Simulation summary

## perovskite BaZrS3 (Pnma, #62), (100) slab, 10.8 Å thick layer
DFT (PBEsol) results
E_vac − E_VBM: 5.8 eV

## K2PdF6 (Fm-3m)
DFT (PBEsol) results
cell volume per atom: 16 A^3/atom
expt.: K2PdF6 (P-3m1): volume = 14.68 Å³/atom (diffraction)

## MoN (P63/mmc, #194), (10-10) slab, 12.3 Å thick layer
r2SCAN meta-GGA results
electronic density of states near the Fermi level (within about 0.2 eV): 0.495 states/eV per atom

## MgSn2O4 (Imma, #74), neutral Mg-site vacancy, 28 atoms/cell
DFT-LDA results
avg. 1NN radial relaxation around the defect (+ outward, − inward): 0.342 Å
displacement d_max of the most displaced host atom: 0.379 Å